Simulation summary

Cu2ZnGeS3Te in Cm, monoclinic, +4.5% shear strain between [001] and [010]
functional: HISS+SOC
computed electronic band gap: 1.72 eV

Na2CaHfTe4 in P2/m, at 4 GPa
functional: GGA-PBEsol
remark: without LO-TO splitting
highest Γ-point phonon frequency: 233 1/cm

Mo2S2SeTe in Cm, monoclinic, +1% biaxial strain in the (100) plane
functional: rVV10
strain energy: 2.541 meV/atom
average in-plane stress (tensile positive): 1.917 GPa

ScNiSn in P63mc, hexagonal
functional: PET-OMat-S (machine-learned potential)
Voigt–Reuss–Hill shear modulus: 45.21 GPa
Young's modulus (Voigt–Reuss–Hill average): 116.9 GPa
single-crystal elastic constant C11: 180.1 GPa
single-crystal elastic constant C12: 94.42 GPa
single-crystal elastic constant C13: 62.51 GPa
single-crystal elastic constant C33: 102.5 GPa

monoclinic Cu2GeS3 in Cc, -0.8% uniaxial strain along [001]
functional: GGA-PBEsol
remark: without LO-TO splitting
highest Γ-point phonon frequency: 390 1/cm

HfZr4TaN6 in P3m1
functional: r²SCAN
cell volume per atom: 11.7 Å³ per atom

beta-PdCu, at 8 GPa
functional: HSE
cell volume per atom: 12.9 Å³ per atom
experiment: PdCu (Pm-3m) at ambient pressure: volume 13.34 Å³/atom (diffraction)

Ti3Ir2Si3 in P-62m
functional: LDA+SOC
near-Fermi-level density of states (DOS, window half-width ≈ 0.2 eV): 0.721 states/eV per atom

Sc2S2O6ClF in Pm
functional: HLE17
computed smallest direct gap: 4.028 eV

TaNbAs2O10 in Amm2, orthorhombic
functional: HISS
cell volume per atom: 14.5 Å³ per atom

BaPdCuGa in R3m, rhombohedral, +1.5% biaxial strain in the (0001) plane
functional: r²SCAN+SOC
near-Fermi-level density of states (DOS, window half-width ≈ 0.2 eV): 0.570 states/eV per atom
mean carrier speed at the Fermi energy: 5.280 10⁵ m/s
strain energy: 4.906 meV/atom
average in-plane stress (tensile positive): 2.310 GPa

In2SnTe3S2 in P1, triclinic
functional: GGA-PBEsol
polycrystalline transverse sound velocity: 1.242 km s⁻¹
Debye temperature from elastic constants: 125.3 K

HgZn4S4Se in R3m, rhombohedral
functional: GGA-PBEsol
minimum optical phonon frequency ω_min at the Γ point (imaginary modes negative): 20.96 1/cm

InCuSb2 in Cmmm, orthorhombic
functional: GGA-PBEsol
cell volume per atom: 24.3 Å³ per atom

PbZn4S2Se3 in R3m, rhombohedral
functional: SG4
effective mass of electrons: 0.94 m₀

Hf5Ni3 in P4/mmm, tetragonal
functional: SevenNet-0 (machine-learned potential)
remark: without LO-TO splitting
highest Γ-point phonon frequency: 129 1/cm

LaTaO4 in Cmc21, -1.5% biaxial strain in the (100) plane
functional: r²SCAN
strain energy: 4.388 meV/atom
average in-plane stress (tensile positive): -3.484 GPa

Ni2Al3In in Pn-3m
functional: r²SCAN
remark: doubtful
near-Fermi-level density of states (DOS, window half-width ≈ 0.4 eV): 0.380 states/eV per atom

BaZrS3 in R-3c, rhombohedral
functional: GGA-PBEsol
computed smallest direct gap: 0.834 eV
experiment: BaZrS3 (distorted perovskite, Pnma): band gap 1.85 eV (ceramic, optical measurement)

Mg3Ti2 in R-3m, rhombohedral
functional: GGA-PBEsol
cell volume per atom: 19.7 Å³ per atom

LiInTe2 in P-3m1
functional: HSE
lattice parameter along the a axis: 4.231 Å
c-axis length: 6.942 Å
density: 5.815 g/cm^3
mean nearest-neighbor separation: 2.988 Å
shortest bond length from In to its first coordination sphere: 2.980 Å
longest In–neighbour distance in the first coordination sphere: 2.980 Å
experiment: LiInTe2 (tetragonal, I-42d): density 4.87 g/cm³

Sc2NiAs in Amm2, orthorhombic, -3% biaxial strain in the (001) plane
functional: PET-OMat-S (machine-learned potential)
strain energy: 21.28 meV/atom
average in-plane stress (tensile positive): -6.533 GPa

chalcopyrite AgGaS2 in I-42d, tetragonal
functional: LDA
formation energy per atom: -0.59 eV/atom
experiment: formation enthalpy -302.8 kJ/mol (298 K, EMF)

InAlTe3 in C2/m
functional: HSE06+D3(BJ)
cell volume per atom: 31.2 Å³ per atom

MgYZn2Ga in I-4m2
functional: LDA
cell volume per atom: 18.1 Å³ per atom

Ga4TeSe2S in Cm
functional: rVV10
effective mass of electrons: 0.12 m₀

β-BaHfP2O8
functional: HSE
computed smallest direct gap: 6.330 eV

K3NbS4 in I-43m, cubic
functional: GGA-PBEsol
static relative permittivity: 10.1

CsZnTlH4 in I4mm, tetragonal
functional: r²SCAN
formation energy per atom: 0.01 eV/atom

Ga3P2Sb in Cm
functional: r²SCAN+SOC
cell volume per atom: 22.9 Å³ per atom

Sc3IrPt2 in C2/m, monoclinic
functional: BLYP
remark: doubtful: the cells may differ in a second way, such as a distortion that only some of them made, so their differences needn't come from the stated change
near-Fermi-level density of states (DOS, window half-width ≈ 0.4 eV): 0.582 states/eV per atom

LuScB2O6 in R-3, rhombohedral, +0.5% uniaxial strain along [0001]
functional: CAM-B3LYP
remark: without LO-TO splitting
highest Γ-point phonon frequency: 1267 1/cm